- GaAl2Sb3 (Imm2): PET-OMAD-S (machine-learned potential) total energy with respect to the Cm-ordered phase 0.345 meV per atom
- Si$_{3}$Sn$_{5}$ (Cm), sheared by +0.75% between the [010] and [001] axes: r2SCAN meta-GGA strain energy 0.185 meV per atom, σ$_{shear}$ 0.274 GPa
- S$_{4}$SnTi (P$\bar{3}$m1), +2.4% equibiaxial strain in (0001): DFT-LDA lowest zone-center optical phonon frequency (negative if imaginary) -29.03 cm^-1
- Ga$_{2}$GeSb$_{2}$Se$_{7}$ (P3m1): r2SCAN+rVV10 cell volume per atom 24.0 Å³/atom
- Cd$_{2}$O$_{6}$SiSn (R3), at the lattice parameters of Mg$_{2}$SnSiO$_{6}$: r2SCAN meta-GGA avg. NN distance r$_{NN}$ 1.839 Å, mean distance between the cadmium site and the 6 closest atoms 2.202 Å
- Al$_{5}$Sn$_{2}$ (I4/mmm): GGA-PBE density of states within about 0.2 eV of the Fermi energy 0.444 states/eV per atom
- PdPt4Ni3 (P4mm): EAM (force field) C$_{44}$ 90.24 GPa, Poisson's ratio ν$_{H}$ in the Hill approximation 0.371, longitudinal wave velocity of the polycrystalline aggregate 4.291 km/s, transverse elastic wave velocity in the polycrystal 1.945 km/s, Debye temperature from elastic constants 275.6 K
- normal spinel magnesium orthotitanate: MS2 cell volume per atom 10.5 Å³/atom
- BaCd$_{2}$Sb$_{2}$ (P$\bar{3}$m1): GGA-PBE cell volume per atom 33.5 Å³/atom
- AlInN$_{2}$ (P3m1): GGA-PBEsol (remark: doubtful) ε(0) 10.9
- WMoSe4, sheet, -0.5% biaxial strain in its plane: GGA-PBEsol VBM depth below vacuum 5.22 eV
- Mn$_{2}$P$_{2}$S$_{3}$Se$_{3}$ (R3), +3% (0001) biaxial strain, out-of-plane dimension fixed: rev-vdW-DF2 maximum site-projected spin moment 4.197 Bohr magnetons, strain energy 14.09 meV per atom, average in-plane stress (tensile positive) 3.408 GPa [measured: unstrained MnPS1.5Se1.5 (alloy, layered rhombohedral, MnPSe3 type, R-3): ordered moment = 4.37 μB (for Mn, 15 K, neutron magnetic PDF)]
- CO$_{8}$Sn$_{3}$ (R3m): GGA-PBEsol cell volume per atom 22.6 Å³/atom
- half-Heusler GePtTi (F$\bar{4}$3m), +0.8% equibiaxial strain in (001): HSE06 hybrid DFT calculated minimum vertical band gap 2.585 eV
- AuInS$_{3}$ (C2/c): GGA-PBE effective mass of electrons 0.64 m0
- Ga2AlP3 (P3m1), +2.4% biaxial strain in the (0001) plane, other dimensions held: GGA-PBEsol calculated energy gap 1.26 eV
- KLaTi2O6 (Fm-3m): optB88-vdW total energy with respect to the Amm2-ordered phase 51.16 meV per atom
- IrNb (Pmma): GGA-PBEsol cell volume per atom 15.6 Å³/atom [measured: IrNb (P4/mmm): volume = 15.68 Å³/atom (diffraction)]
- potassium aluminum molybdate (P$\bar{3}$m1), -2.4% equibiaxial strain in (0001): DFT-LDA calculated minimum vertical band gap 3.824 eV
- Mo2SeS3 (P3m1), -0.8% biaxial strain in the (0001) plane: rev-vdW-DF2 calculated energy gap 0.80 eV [measured: Mo2SeS3 (alloy, P63/mmc): optical gap = 1.79 eV (1 layer, photoluminescence)]
- CdInS$_{4}$Sb (I$\bar{4}$), at the lattice parameters of CdSbGaS$_{4}$: GGA-PBEsol calculated energy gap 0.35 eV
- S$_{3}$Te$_{3}$Y$_{4}$ (R3m): PET-OMat-S (machine-learned potential) (remark: doubtful: it includes the strain energy of another functional's geometry) formation enthalpy -1.65 eV per atom
- In$_{4}$S$_{2}$SeTe, two-dimensional (2D) nanosheet: r2SCAN meta-GGA (remark: doubtful) VBM depth below vacuum 6.10 eV
- ZnAl2P2I2 (C2): MACE-MPA-0 (machine-learned potential) (remark: without LO-TO splitting) top zone-centre optical mode 437 cm^-1